Simulation summary

| compound | space group | case | experiment | theory | remark | volume [Å³/atom] |
|---|---|---|---|---|---|---|
| Ba<sub>2</sub>CoO<sub>6</sub>P | Fm-3m | AFM, alternating (111) planes | - | PBEsol | - | 11.5 |
| CoPdPt<sub>2</sub>Si<sub>4</sub> | Pm | - | - | PBEsol | - | 13.9 |
| Al<sub>2</sub>Ga<sub>2</sub>NP<sub>3</sub> | P3m1 | +1.5% [0001] uniaxial strain | - | GFN1-xTB (tight binding) | - | 19.9 |
| Ag<sub>3</sub>Ba<sub>2</sub>O<sub>6</sub>Y | P4/mmm | at 16 GPa | - | PBEsol | - | 14.5 |
| O<sub>6</sub>SbYZr | P312 | - | - | r2SCAN | - | 13.3 |
| Ag<sub>4</sub>InSbSn<sub>2</sub> | I4/mmm | - | - | GAM | - | 27.5 |
| Au<sub>2</sub>GaMg<sub>2</sub> | Immm | +2% biaxial strain parallel to (010) | - | PBEsol | - | 19.0 |
| NaSbSr | P6<sub>3</sub>/mmc | -0.5% [1-100] uniaxial strain | - | LDA | - | 29.9 |
| Ti2ZnBr4 | C2/m | - | - | rev-vdW-DF2 | - | 27.5 |
| Cs2AgLaCl6 | Fm-3m | - | - | r2SCAN | - | 33.0 |
| Al<sub>3</sub>TaTi<sub>2</sub> | Cmmm | - | - | r2SCAN | - | 16.2 |
| AuCuBr6 | P3 | - | - | r2SCAN | - | 27.0 |
| Cd7HgS7Se | R3m | - | - | PBEsol | - | 25.3 |
| AlAu<sub>2</sub>Pd<sub>3</sub> | Cmmm | - | - | PET-OMat-S (machine-learned potential) | - | 15.9 |
| AlSr<sub>3</sub> | P4/mmm | - | - | TM | - | 41.0 |
| AgCoI<sub>4</sub> | C2 | - | - | PBEsol | - | 34.3 |
| CuGdO<sub>2</sub> | P6<sub>3</sub>/mmc | - | - | SevenNet-l3i5 (machine-learned potential) | - | 16.4 |
| ordered Y<sub>2</sub>Si<sub>0.5</sub>Ge<sub>0.5</sub>Te | Cmmm | - | - | PET-OMat-S (machine-learned potential) | - | 27.3 |
| CSnTi<sub>2</sub> MAX phase | - | - | - | PBEsol | - | 14.5 |
| AsGaO<sub>3</sub> | R3m | - | - | r²SCAN+D3(BJ) | - | 12.3 |
| CuGa<sub>4</sub>Ni<sub>2</sub>Pt | P4mm | - | - | HSE06 | - | 13.1 |
| AsB<sub>2</sub>N | Cm | - | - | GFN1-xTB (tight binding) | - | 9.9 |
| CoS<sub>2</sub>Ta | P2<sub>1</sub>/c | at 6 GPa | - | r²SCAN+D3(BJ) | doubtful | 15.7 |
| ClErO<sub>4</sub>Sb<sub>2</sub> | P4/mmm | - | - | MACE-MPA-0 (machine-learned potential) | - | 15.4 |
| SiU<sub>3</sub> | I4/mmm | C2/m starting geometry | SiU3 (Pm-3m): volume = 20.52 Å³/atom (diffraction) | r2SCAN | - | 18.9 |
| InPdSn | R3m | - | - | PBEsol | - | 20.9 |
| Mo<sub>2</sub>N | P4<sub>2</sub>/mnm | - | Mo2N (I41/amd): volume = 11.76 Å³/atom (diffraction) | WC | - | 12.3 |
| CdCuSe<sub>4</sub>Ti | I-4 | - | - | LDA | - | 23.2 |
| bct Sn | I4/mmm | - | volume = 29.51 Å³/atom (diffraction) | r2SCAN | - | 27.1 |
| Al<sub>5</sub>Pt<sub>2</sub>Rh | P3m1 | - | - | MACE-MPA-0 (machine-learned potential) | - | 15.3 |
| Zr3S2Te2Se2 | P1 | P1 order with 53% unlike pairs | - | rev-vdW-DF2 | - | 26.5 |
| MnRhCoSi | F-43m | -3% biaxial strain in the (001) plane | - | PBEsol | - | 11.8 |